Simulation summary

We ran PBEsol on a (0001) slab of WMo₂ (P3̄m1, trigonal) (t_film = 5.4 Å) and found that its WF is 4.01 eV. When GaAs is calculated with MACE-MPA-0 (machine-learned potential), the G_VRH is 33.22 GPa, the modulus of elasticity (Hill average) is 85.07 GPa, the stiffness matrix element C11 is 92.01 GPa, the stiffness matrix element C12 is 50.91 GPa, the stiffness matrix element C44 is 45.83 GPa and the Poisson's ratio from the Hill-averaged bulk and shear moduli is 0.281. Experiment gives it a shear modulus of 46.6 GPa, a Young's modulus of 119 GPa (single crystal), a C11 of 118.1 GPa, a C12 of 53.8 GPa (cubic, single crystal), a C44 of 59.4 GPa (zinc blende) and a Poisson's ratio of 0.244 (isotropic average of measured elastic constants). When a (100) slab of PtPdSi₂ (Pmn2₁, orthorhombic) (t_film = 5.3 Å) is calculated with PBE, the WF is 4.72 eV. When TiSi₃C₄ (P3m1, trigonal) is calculated with AM05, the harmonic mean of the directional hole effective masses is 0.717 m₀. We ran r²SCAN on a (010) slab of Mg₅ZnO₆ (Cmmm, orthorhombic) (t_film = 19.0 Å) and found that its mean NN distance is 2.093 angstrom, its film thickness measured between the outermost atomic centers is 17.00 angstrom and its shortest interatomic distance is 2.080 angstrom. We ran PBEsol on Sb substituting for Si (next to 1 Mo, 5 Pt and 2 Si) in MoPt₂Si₃ (Pmc2₁, orthorhombic) (substituted fraction x = 1/12) and found that its density of states within about 0.4 eV of the Fermi energy is 0.237 states/eV per atom. When a (001) slab of lautite (CuAsS) (t_film = 10.9 Å) is calculated with LDA (remark: doubtful: it includes the strain energy of another functional's geometry), the surface energy σ is 1.18 J m⁻². When a (100) slab of WMo₃N₂ (Imm2, orthorhombic) (t_film = 8.4 Å) is calculated with PBE (remark: doubtful: it includes the strain energy of another functional's geometry), the surface energy σ is 1.91 J m⁻². We ran HSE06 on Se substituting for Br in K2PtBr4 (P4/mmm) (under +2.4% of biaxial strain in the (001) plane (on the ordered crystal's own axes), 12.5% Se) (remark: doubtful) and found that its calculated widest DOS gap near the Fermi level E_F is 1.351 eV. When a (110) slab of cubic AlN (F4̄3m, cubic) (t_film = 6.2 Å) is calculated with PBE, the CBM depth below vacuum is 3.30 eV. In experiments on AlN (P63mc), the electron affinity is 1.9 eV. When a neutral O monovacancy (next to 1 Hf, 1 Nb and 1 Ti) in TiHf₂NbO₈ (C2/m, monoclinic) (supercell size: 36 atoms, reference: pure elements) is calculated with LDA, the energy of formation is 6.49 eV. When V₃CrO₈ (Cmmm, orthorhombic) is calculated with vdW-DF-cx, the density of states within about 0.4 eV of the Fermi energy is 0.447 states/eV per atom, the spin polarisation near the Fermi level is 69.51 % and the maximum atom-resolved spin moment is 2.313 μ_B. When SnGeCSiO₈ (Imm2, orthorhombic) is calculated with PBE, the calculated electronic band gap is 2.12 eV. We ran PBE on a (010) slab of AuCuSn₈ (C222, orthorhombic) (t_film = 5.9 Å) and found that its mean NN distance is 2.768 angstrom, its film thickness measured between the outermost atomic centers is 2.753 angstrom and its shortest interatomic distance is 2.750 angstrom. When neutral H in an interstitial position in WMoTe₄ (P6̄m2, hexagonal) (supercell size: 24 atoms, reference: pure elements) is calculated with PET-MAD-S 1.6 (machine-learned potential) (remark: doubtful: it includes the strain energy of another functional's geometry), the energy of formation is 0.36 eV. We ran vdW-DF-cx on a (112̄0) slab of In₂GaAl₂As₅ (R3m, rhombohedral) (t_film = 8.3 Å) and found that its VBM depth below vacuum is 5.08 eV. We ran r²SCAN on the (10-10) surface of Ta2N (P-3m1) (8.1 Å film) and found that its calculated electronic band gap is 0.00 eV. In the lab, bulk Ta2N (hexagonal, P63/mmc) shows a band gap of 0 eV (metallic, no gap). When B at a substitutional site in a sheet of C (substituted fraction x = 1/32) is calculated with PBEsol, the cell length a is 2.472 angstrom, the vertical distance between the top and bottom atoms is 0.000 angstrom, the avg. dopant–NN distance (3 neighbors) is 1.491 angstrom and the areal strain based on area per atom is 1.063 %. When a (001) slab of B11 ZrAg (t_film = 19.6 Å) is calculated with r²SCAN+rVV10, the calculated electronic band gap is 0.00 eV. We ran r²SCAN on a (0001) slab of hexagonal close-packed Ni (t_film = 12.1 Å) (remark: doubtful: the cells may be in different spin or electronic states, so their differences needn't come from the stated change) and found that its density of states within about 0.2 eV of the Fermi energy is 1.181 states/eV per atom, its spin polarisation near the Fermi level is -75.63 % and its maximum atom-resolved spin moment is 0.749 μ_B. When the (11-20) surface of Al5P3As2 (R3m) (7.9 Å film) is calculated with PBE+D3(BJ) (remark: doubtful: it includes the strain energy of another functional's geometry), the surface energy σ is 1.03 J m⁻². We ran PBE+D3(BJ) on a (112̄0) slab of AgAl (R3̄m, rhombohedral) (t_film = 5.8 Å) and found that its WF is 4.00 eV. When the (11-20) surface of Tl3AsSe3 (R3m) (4.9 Å film) is calculated with revPBE, the CBM depth below vacuum is 2.45 eV. We ran optB86b-vdW on the (111) surface of fluorite-type CoSi2 (Fm-3m) (9.3 Å film) and found that its WF is 5.34 eV. As measured, CoSi2 (Fm-3m) has a work function of 4.55 eV (polycrystal). We ran PET-OMAD-S (machine-learned potential) on 1T-TiSe₂ (remark: doubtful: it includes the strain energy of another functional's geometry) and found that its ΔH_f is -1.14 eV atom⁻¹. When Ce substituting for In in InScO₃ (R3c, rhombohedral) (substituted fraction x = 1/8) is calculated with r²SCAN+rVV10, the substitution energy E_sub is -4.08 eV. We ran LDA on N substituting for S (site 4 of 5) in W4S5Se3 (P3m1) (1 in 15) (remark: doubtful) and found that its total spin moment per cell is 0.001 μ_B and its maximum atom-resolved spin moment is 0.000 μ_B. We ran PBE+D4 on Ga₄SeS₅ (P1, triclinic) (remark: doubtful: it includes the strain energy of another functional's geometry) and found that its ΔH_f is -0.77 eV atom⁻¹. We ran PET-OMat-S (machine-learned potential) on the (001) surface of Pt2Ni3 (C2/m) (8.4 Å film) and found that its surface energy σ is 2.15 J m⁻². We ran PBE on a neutral O monovacancy (site 2 of 4) in BaSrTi₂O₆ (Amm2, orthorhombic) (30-atom supercell) (remark: doubtful: the moment doesn't fit the electron count, so bands are partly filled on this k-mesh) and found that its total spin moment per cell is 1.702 μ_B and its maximum atom-resolved spin moment is 0.239 μ_B. We ran TPSS on Cd10SeSTe8 (Pm) (remark: doubtful: it includes the strain energy of another functional's geometry) and found that its ΔE_mix vs. R3m Cd₅STe₄ and R3m Cd₅SeTe₄ is -0.389 meV/atom. We ran LDA on P substituting for As in LiBeAs (P4/nmm, tetragonal) (substituted fraction x = 1/8) (remark: doubtful: it includes the strain energy of another functional's geometry) and found that its substitution energy E_sub is -0.21 eV.